Simulation summary

formula  symmetry  system  method  remark  result  measured
RbYbSe2  R-3m  -0.5% biaxial strain in the (0001) plane  CAM-B3LYP  4f levels left out  calculated bandgap 5.6 eV  -
CoPtAs  F-43m  on the lattice of CoNiAs  MS-B86bl  -  density of electronic states g(E) within roughly 0.2 eV on either side of the Fermi level 0.470 states/eV per atom; avg. Fermi velocity vF 4.352 10⁵ m/s; spin polarization around the Fermi energy 60.39 %; largest local magnetic moment (spin contribution) 0.387 μB  -
Co2Fe2Ga2NiRh  No. 115  -  PBEsol+DMFT  -  largest persistent d-electron local moment in the paramagnet 2.635 μB; maximum short-time (τ = 0) d-shell moment 2.822 μB  -
CaHg3Mg2O6  No. 12  -  GW (G0W0@PBE)  -  calculated bandgap 3.3 eV  -
Pd2Si4VZr  No. 47  -  WC  -  cell volume per atom 14 Å³ per atom  -
Mo3NbSe7Te  No. 156  -  OFR2  doubtful: it includes the strain energy of another functional's geometry  formation enthalpy -0.7 eV atom⁻¹  -
C5H5N3O  No. 2  -  r2SCAN+rVV10  -  calculated bandgap 2.5 eV  -
MoSnV2  No. 40  -0.75% biaxial strain in the (010) plane  BEEF-vdW  doubtful: the average over energy may be far from the value at the Fermi level itself, and can even change the other way  density of electronic states g(E) within roughly 0.2 eV on either side of the Fermi level 0.650 states/eV per atom  -
Co4In3Mn  No. 166  -  DFT-HSE06  -  density of electronic states g(E) within roughly 0.2 eV on either side of the Fermi level 0.518 states/eV per atom; spin polarization around the Fermi energy -52.68 %; largest local magnetic moment (spin contribution) 3.883 μB  -
CsLaSeTe  No. 160  -  DFT-PBEsol  -  lowest zone-centre optic mode frequency (negative when imaginary) 52.15 cm⁻¹; orientationally averaged electronic relative permittivity εr,∞ 5.987; orientationally averaged refractive index in the long-wavelength limit 2.447; optical birefringence (extraordinary minus ordinary) -0.302  -
Al2Ti  No. 65  -  AM05  -  density of electronic states g(E) within roughly 0.2 eV on either side of the Fermi level 0.438 states/eV per atom  -
K2NbS4V  No. 187  -  DFT-r2SCAN  without LO-TO splitting  maximum zone-center phonon frequency (no LO-TO splitting) 420 cm⁻¹  -
Ga2Mn  No. 123  -  DFT-PBEsol  -  longitudinal sound velocity vl (polycrystalline) 5.471 km/s; transverse sound velocity vt of the polycrystalline aggregate 3.218 km/s; θD from elastic constants 427.4 K  -
Pb2S3TeZn2  No. 38  -  DFT-PBEsol  -  calculated minimum direct band gap 0.988 eV  -
Mg3S4Te2Zn3  No. 156  -  DFT-r2SCAN  -  direction-averaged hole mass mh (harmonic mean) 0.447 m₀  -
AgHfMgY  No. 99  on the lattice of MgHfZrAg  DFT-HSE06  -  calculated bandgap 0.0 eV  -
PW  No. 109  -  rev-vdW-DF2  -  cell volume per atom 15 Å³ per atom  PW (Pnma): volume = 14.39 Å³/atom (diffraction)
In3Ga4BSb8  P3m1  -  PET-OMAD-S (machine-learned potential)  -  incompressibility 48 GPa  -
Cd3Se4Te4Zn5  No. 160  -  PET-OMAD-S (machine-learned potential)  -  C44 17.14 GPa; Poisson's ratio νH in the Hill approximation 0.328; longitudinal sound velocity vl (polycrystalline) 3.640 km/s; transverse sound velocity vt of the polycrystalline aggregate 1.840 km/s; θD from elastic constants 203.9 K  -
Pb5Ge3O8  I4mm  -  SevenNet-0 (machine-learned potential)  -  cell volume per atom 19 Å³ per atom  -
Al8Ir  No. 139  at 20 GPa  DFT (LDA)  -  density of electronic states g(E) within roughly 0.2 eV on either side of the Fermi level 0.394 states/eV per atom  -
Al3As3InP  No. 38  -  WC  -  calculated minimum direct band gap 1.073 eV  -
Al4ScTa2  No. 139  -  r2SCAN+D3(BJ)-ATM  -  density of electronic states g(E) within roughly 0.2 eV on either side of the Fermi level 0.362 states/eV per atom  -
As3Be4Cs  No. 123  -1.5% uniaxial strain along [001]  mBEEF  -  cell volume per atom 19 Å³ per atom  -
NbRu2Ta3  No. 6  -  r2SCAN+SOC  -  density of electronic states g(E) within roughly 0.4 eV on either side of the Fermi level 0.770 states/eV per atom  -
Gd3TiO  P-4m2  -  DFT-PBEsol  doubtful  magnetic moment per atom 0.0 μB/atom  -
YCoRuGe2  I-4m2  -  LAK  doubtful: it includes the strain energy of another functional's geometry  formation enthalpy -0.5 eV atom⁻¹  -
Ti8AgAuIn6  I4/mmm  -  MACE-MPA-0 (machine-learned potential)  -  lowest zone-centre optic mode frequency (negative when imaginary) 53.42 cm⁻¹  -
Fe5Si  No. 65  -  PET-OMat-S (machine-learned potential)  without LO-TO splitting  maximum zone-center phonon frequency (no LO-TO splitting) 344 cm⁻¹  -
B4N2PSb  No. 8  -1% biaxial strain in the (100) plane  GFN1-xTB (tight binding)  -  density of electronic states g(E) within roughly 0.2 eV on either side of the Fermi level 0.091 states/eV per atom; strain energy per atom 2.700 meV/atom; direction-averaged in-plane stress σip (positive for tension) -3.982 GPa  -
C3H7NO2Se  No. 19  on the lattice of C3H7NO2S  rVV10  -  calculated bandgap 4.0 eV  -
Mg5PbSe6  No. 12  -  DFT-PBEsol  -  average Mg-site bond length (6 nearest neighbors) 2.764 Å  -